| Compound | Space group | Method | Result | measured |
|---|---|---|---|---|
| YNiPd | Imma | r²SCAN | unscreened plasma frequency 3.26 eV; rms band velocity at the Fermi level 3.89 ×10⁵ m/s; ρ$_{0λ}$ product 19.3 ×10⁻¹⁶ Ω m²; minimum plasma energy ħω_p 3.23 eV; plasma frequency along the direction where it is highest 3.27 eV; electrical resistivity times electron mean free path (ρ·λ) for transport along the best axis 19.3 ×10⁻¹⁶ Ω m² | - |
| rhombohedral LaRhBr | R-3m | r2SCAN+rVV10 | La 5d partial density of states at the Fermi level per eV per La atom 0.007; La 4f partial density of states at the Fermi level per eV per La atom 0.003; Rh 4d partial density of states at the Fermi level per eV per Rh atom 0.093; Br 4p partial density of states at the Fermi level per eV per Br atom 0.001 | - |
| TlGaOSe | Pca21 | r2SCAN+rVV10 | average volume per atom 22 Å3/atom | - |
| triclinic Li$_7$SbO$_6$ | P1 | r²SCAN | average volume per atom 9 Å3/atom | Li7SbO6 (R3): volume 9.05 Å³/atom (diffraction) |
| orthorhombic Hf$_2$ZrPdCu$_2$Al$_3$ | Amm2 | r²SCAN | N(E$_F$) including spin-orbit coupling 0.39 per eV per atom | - |
| monoclinic Fe$_3$Al$_2$Si$_3$O$_{12}$ | Cc | HSE06 | magnitude of the largest Fe magnetic moment within atomic spheres 3.56 μB | - |
| triclinic C$_6$H$_{10}$N$_3$O$_6$PZn | P-1 | r2SCAN+rVV10 | shear modulus G 10.0 GPa; elastic modulus 26.0 GPa; negative ratio of transverse to axial strain 0.30; crystal density 2.10 g cm⁻³; bulk modulus 17.6 GPa; A^U 2.5 | - |
| tetragonal Ta$_2$RhCu | P4mm | r²SCAN | λ at the reflectance dip 620 nm; dip reflectance 47 % | - |
| hexagonal Ca$_2$CuZn$_2$P$_3$ | P6$_3$/mmc | HSE06 | calculated E$_g$ 0.9 eV | - |
| orthorhombic Pt$_4$CuZn$_8$ | Pmm2 | r²SCAN | distance between the nearest copper and zinc atoms 2.35 Å; shortest Zn–Zn bond length 2.55 Å; distance between the nearest platinum and zinc atoms 2.56 Å | - |
| tetragonal Sc$_3$CoRh$_2$ | P4/mmm | r2SCAN + SOC | m$_{orb}$(Co) for M ∥ c 0.039 μB; m$_{orb}$(Rh) for M ∥ c -0.001 μB; cobalt orbital moment m$_{orb}$ for S ∥ a 0.040 μB; rhodium orbital moment m$_{orb}$ for S ∥ a 0.004 μB | - |
| Sm3AgSiS7 | P63 | r²SCAN | conduction-band effective mass 0.98 m0 | - |
| monoclinic Cu$_2$HfTe$_3$ | C2/m | r²SCAN | principal component of the electric field gradient at the hafnium site -12.0 ×10²¹ V/m²; EFG asymmetry parameter η at the Hf site 0.16; size of the Hf NMR quadrupolar coupling C$_Q$ 977 MHz; highest Hf NQR frequency 209 MHz | - |
| monoclinic La$_4$CoZn$_2$ | P2$_1$/m | r²SCAN | principal component of the electric field gradient at the cobalt site 14.5 ×10²¹ V/m²; EFG asymmetry parameter η at the Co site 0.17; size of the Co NMR quadrupolar coupling C$_Q$ 147 MHz; highest Co NQR frequency 31.4 MHz | - |
| Fr2K5O2Br3 | I4/mmm | r2SCAN + SOC | E$_g$ (r2SCAN+SOC) 1.40 eV | - |
| orthorhombic BaAu$_{10}$Sb | Pmmm | r²SCAN | interband part of Im ε(ω) at a photon energy of 3 eV 11; interband part of Im ε(ω) at a photon energy of 5 eV 5.5 | - |
| La4InGa2 | R-3m | r²SCAN | absorption cross section per unit volume of a small sphere in water from 400 to 700 nm 16 μm²/μm³; absorption cross section per unit volume of a small sphere in water from 700 to 1350 nm 5.0 μm²/μm³ | - |
| weberite-type Ag$_2$NiInF$_7$ | - | r2SCAN+U | shear modulus G 21.8 GPa; elastic modulus 59.8 GPa; negative ratio of transverse to axial strain 0.37; crystal density 5.59 g cm⁻³; bulk modulus 74.8 GPa; A^U 0.29 | - |
| orthorhombic YCo$_2$AlC | Cmcm | r²SCAN | average interband contribution to Im(ε) in the 800–2500 nm range 28 | - |
| monoclinic ZnC$_2$O$_4$N$_4$H$_6$ | Pc | r2SCAN+rVV10 shifted to the HSE06 gap | index of refraction at 589 nm along a principal axis tilted 22° from a 1.60; n$_b$(589 nm) 1.68; principal refractive index at 589 nm (axis inclined 40° to c) 1.76 | - |
| trigonal La$_2$Ni$_4$GaSi | P-3m1 | r²SCAN | average volume per atom 18 Å3/atom | - |
| orthorhombic Y$_2$OTe$_2$ | Ibam | r2SCAN+rVV10 | elastic stiffness constant C$_{11}$ 80.3 GPa; elastic stiffness constant C$_{12}$ 66.8 GPa; elastic stiffness constant C$_{13}$ 46.1 GPa; elastic stiffness constant C$_{22}$ 132 GPa; elastic stiffness constant C$_{23}$ 36.5 GPa; elastic stiffness constant C$_{33}$ 148 GPa | - |
| triclinic Zn$_3$(BO$_3$)$_2$ | P-1 | r²SCAN | average volume per atom 11 Å3/atom | Zn3(BO3)2 (Cc): volume 11.16 Å³/atom (diffraction) |
| LiBaCeSe3 | Cmcm | r2SCAN+rVV10 shifted to the HSE06 gap | a-axis refractive index at 589 nm 2.29; n$_b$(589 nm) 2.22; RI at 589 nm (along c) 2.25 | - |
| monoclinic Ag$_2$Au$_4$Zn$_5$ | C2/m | r²SCAN | average volume per atom 17 Å3/atom | - |
| Ni6AlSi | P4/mmm | r²SCAN | elastic stiffness constant C$_{11}$ 303 GPa; elastic stiffness constant C$_{12}$ 147 GPa; elastic stiffness constant C$_{13}$ 200 GPa; elastic stiffness constant C$_{33}$ 260 GPa; elastic stiffness constant C$_{44}$ 142 GPa; elastic stiffness constant C$_{66}$ 103 GPa | - |
| Ag2Au8In3 | C2/m | r²SCAN | interband part of Im ε(ω) at a photon energy of 3 eV 6.8; interband part of Im ε(ω) at a photon energy of 5 eV 4.3 | - |
| cubic YScRhPd | F-43m | r²SCAN | unscreened Drude plasma energy 5.75 eV; lowest plasmon excitation energy 11.19 eV; −ε$_1$/ε$_2$ at 633 nm 0.49; absorptance averaged over the solar spectrum in the opaque limit 40 %; luminous transmittance of a 10 nm thick film 45 %; average interband contribution to Im(ε) in the 800–2500 nm range 24 | - |
| triclinic ordered Cs$_{0.5}$K$_{0.5}$FeBr$_4$ | P-1 | r2SCAN+U+rVV10 | distance between the nearest iron and bromine atoms 2.35 Å; distance between the nearest potassium and bromine atoms 3.25 Å; distance between the nearest cesium and bromine atoms 3.55 Å | - |
| monoclinic Sr$_3$Cu$_2$In$_4$ | C2/m | r²SCAN | ΔE$_f$ -0.4 eV per atom | - |
| rhombohedral AgZn$_6$Ga$_8$ | R-3 | r²SCAN | principal component of the electric field gradient at the silver site 3.99 ×10²¹ V/m²; EFG asymmetry parameter η at the Ag site 0.00; principal component of the electric field gradient at the zinc site -2.77 ×10²¹ V/m²; EFG asymmetry parameter η at the Zn site 0.63; size of the Zn NMR quadrupolar coupling C$_Q$ 8.18 MHz; highest Zn NQR frequency 2.30 MHz | - |
| cubic Sr$_2$Au$_6$Si | Fm-3m | r²SCAN | average QTAIM atomic volume of Sr 17.4 Å3; average QTAIM atomic volume of Au 24.8 Å3; average QTAIM atomic volume of Si 11.0 Å3 | - |